Compound, Symmetry, Case, measured, Method, Result
chromium niobate, P-42₁m, -, -, r2SCAN+U, max. atomic moment 2.43 μ_B; net magnetization 0.00 T; energy gain of the FM state over the most stable alternative spin configuration -2 meV per magnetic atom
AgBe₃AlTe₅, P1, -, -, r2SCAN+rVV10, heat of formation -0.41 eV atom⁻¹
Cs₂GaAlSe₄, C2, -, -, HSE06, calculated energy band gap 3.55 eV
Ge₂SeS, P2₁/m, -, -, r2SCAN+D4, heat of formation -0.25 eV atom⁻¹
beryllium diphosphide, P2₁/c, carriers: electrons, -, "PBEsol, with the gap widened to HSE06's", high-frequency dielectric constant with the band gap corrected to the HSE06 value 8.2; static dielectric constant ε0 with a scissor correction to the HSE06 gap 8.5
ScMo(BO₃)₂, R-3, -, -, r2SCAN, compression modulus 186 GPa
PNS, P212121, -, -, HSE06, calculated direct gap Eg^dir 4.20 eV
inverse perovskite strontium lithium hydride, Pm-3m, -, -, DD-RSH-CAM with spin-orbit coupling, "calculated smallest vertical gap relative to the band gap Eg, both from DD-RSH-CAM 1.21 eV"
Hg₂PI, I-42d, -, -, PBEsol, heat of formation -0.10 eV atom⁻¹
chalcopyrite copper gallium diselenide, -, -, band gap 1.7 eV (chalcopyrite), HISS, band gap calculated with HISS 1.82 eV; offset of the lowest direct gap above the band gap calculated with HISS 0.00 eV
Mn₃Te, P-1, -, -, r2SCAN, mean atomic volume 18.9 A^3/atom
molybdenum ditelluride, R-3m, "temperature: 600, bands: hse06, carriers: holes, doping: 19", -, phonons at Γ and the response to a field (r2SCAN+rVV10), static dielectric constant used in AMSET 16.3; effective polar optical phonon energy 32 meV
Cs2Nb(O2)F5, Fmm2, (100) surface, -, r2SCAN+rVV10, ionization potential 5.60 eV
Fe₂CoNi(11-3) surface, P2/m, -, -, r2SCAN, surface energy γ 2.33 J m⁻²
HfVO₃, R3c, -, -, r2SCAN+U, compression modulus 182 GPa
LuS2, P21/c, -, -, r2SCAN, mean atomic volume 19.1 A^3/atom
TlCuO, I-4m2, "temperature: 600, bands: hse06, carriers: holes, doping: 19", -, phonons at Γ and the response to a field (r2SCAN+U), static dielectric constant used in AMSET 13.5; effective polar optical phonon energy 22 meV
Y₃ZrO₆(11-20) surface, R-3, -, -, r2SCAN+rVV10, surface energy γ 1.29 J m⁻²
strontium disilicide, P6₃/mmc, -, -, r2SCAN, r2SCAN electron-phonon resistivity at 300 K in the lowest-resistivity direction 22.47 μΩ cm; ratio of the largest to the smallest principal resistivity calculated with r2SCAN 1.31; r2SCAN electron-phonon resistivity at 77 K in the Ziman approximation 3.21 μΩ cm; r2SCAN phonon-limited TCR at 300 K 0.390 % per K; Drude momentum relaxation time at T = 300 K calculated with r²SCAN 10.7 fs; Drude plasma frequency calculated with r2SCAN 4.33 eV
InAl4N5, Cmc21, -, -, HSE06, heat of formation -1.15 eV atom⁻¹
Mg₂RuIrO₆, R3, "double counting: fixed, bands: r2scan, kelvin: 600", -, r2SCAN+DMFT at 600 K with a fixed double counting, "resistivity change with the assumed scattering rate scaled by 0.1 24 %; paramagnetic PF (DMFT, 600 K) 1.3 μW/(cm K²); κel (DMFT, PM phase, T = 600 K) 5.2 W/(m·K)"
Pt₂Ga₃, P6₃/mmc, -, Pt2Ga3 (P-3m1): volume 15.95 Å³/atom (diffraction), PBEsol, mean atomic volume 16.9 A^3/atom
BeAl₂SnAs₄, I-42m, temperature: 300, -, "Boltzmann equation in PET-MAD, on a structure that the potential relaxed and DFT didn't", "relative coherence contribution to the lattice thermal conductivity at 300 K (BTE, machine-learned potential) 0.24 %; 4-phonon scattering normalised by total scattering for heat-transporting modes at 300 K (phonon Boltzmann equation, MLFF) 9.4 %; phonon MFP at 50% of cumulative κL at 300 K from the Boltzmann transport equation with an MLIP 345.4 nm; lattice thermal conductivity along the a axis at 300 K from the Boltzmann transport equation with a machine learning interatomic potential 37.33 W/(m·K); MLIP-based phonon thermal conductivity in the b direction at 300 K from Boltzmann transport theory 37.33 W/(m·K); lattice thermal conductivity along the c axis at 300 K (BTE, MLIP) 33.01 W/(m·K)"
RbPbNb₃WO₁₂(10-14) surface, R3m, -, -, r2SCAN, surface energy γ 0.67 J m⁻²
Cs₃K₃Pd₂PtC₆, C2, -, -, r2SCAN, shear modulus 14 GPa; Young's modulus of elasticity 38 GPa
V₃N, C222₁, -, -, r2SCAN, magnetic moment per atom 0.00 Bohr magnetons per atom
Tl₂BeSiS₄, C2, -, -, HSE06, calculated direct gap Eg^dir 3.13 eV; calculated Eg (with SOC) 2.83 eV
CaCo₂O₄, Fd-3m, -, -, HSE06, calculated energy band gap 4.16 eV
Li₂ZnGeS₄, I-4, -, "Li2ZnGeS4 (β, monoclinic, Pc): band gap 3.49 eV", HSE06, calculated energy band gap 3.90 eV
YSc₃V₂B₁₂, P6/mmm, spin-orbit: if heavy, -, r2SCAN, "ρ(300 K) for 8 nm × 8 nm wire (r2SCAN, SOC-corrected where applicable) 31.4 μΩ cm"
Fe4CoAlSi4, R3m, (11-20) surface, -, PBEsol, WF 4.99 eV
V2Mn5Co2Al3, Immm, (010) surface, -, r2SCAN, surface energy γ 2.09 J m⁻²